1. FeSe4Ta, ultrathin sheet, uniaxial Δa/a0 = +2.4%, with a the shortest lattice vector: PET-MAD-S 1.6 (machine-learned potential) lowest zone-center optical phonon frequency (negative if imaginary) 66.59 cm^-1
2. CdSnO2 (P4mm): PBE+D3(BJ) formation enthalpy -1.02 eV/atom
3. FeNi (Pmm2, orthorhombic): DFT-r2SCAN total magnetic moment per atom 1.74 μB/atom; vs expt.: Fe0.5Ni0.5 (alloy, Fm-3m): saturation moment per atom 1.65 μB (magnetisation)
4. Cd2SnGeO6 (R3), on the lattice of Zn2SnGeO6: DFT-r2SCAN theoretical Eg^dir 2.414 eV
5. F2N2Sr2Ti (I4/mmm, tetragonal), 10 GPa: DFT-PBEsol (remark: doubtful) electron effective mass 0.11 m0
6. Al2GaLuO6 (R3, rhombohedral), biaxially strained by +2.4% in the (10-10) plane: CHGNet 0.3.0 (machine-learned potential) mean atomic volume 10.5 Å³/atom
7. CdO4SnZn (Imma, orthorhombic), biaxially strained by -1.6% in the (010) plane: DFT-PBEsol lattice parameter a 6.073 Å, b-axis length 6.502 Å, lattice constant c 8.924 Å, crystal density 6.795 g/cm^3, average nearest-neighbour interatomic distance 2.039 Å, shortest O–X distance (X in the first shell) 1.965 Å
8. Cu2InO4Sc (C2/m, monoclinic), +1.5% axial strain in the [001] direction: DFT-PBEsol theoretical bandgap 1.14 eV
9. CSi5 (P3m1, trigonal): DFT-PBEsol mean atomic volume 16.6 Å³/atom
10. FeHO2 (P-1, triclinic), 6 GPa: MS2 largest local spin magnetic moment μ_spin 3.918 μ_B; vs expt.: FeHO2 (α (goethite), Pnma) at ambient pressure: ordered moment 4 μB (for Fe)
11. orthorhombic PRuZr, uniaxial ε_[001] = +1%, ε⊥ = 0: DFT-r2SCAN density of electronic states g(E) within roughly 0.4 eV on either side of the Fermi level 0.528 states/eV per atom, elastic strain energy 1.812 meV/atom, uniaxial tensile stress (negative in compression) 3.628 GPa
12. O6Pb2TiZr (Pmm2, orthorhombic): DFT-r2SCAN (remark: doubtful) electron effective mass 1.25 m0
13. HfNbO6Pb2 (P4/mmm, tetragonal), 5 GPa: LAK theoretical bandgap 0.00 eV
14. AlGeHSr (P3m1, trigonal): DFT-PBEsol bulk modulus B 52 GPa
15. SeTe4Zn5 (R3m, rhombohedral): MACE-MPA-0 (machine-learned potential) lowest zone-center optical phonon frequency (negative if imaginary) 29.57 cm^-1
16. Hg4SeTe2S (P1): optB88-vdW (remark: doubtful: it includes the strain energy of another functional's geometry) formation enthalpy -0.08 eV/atom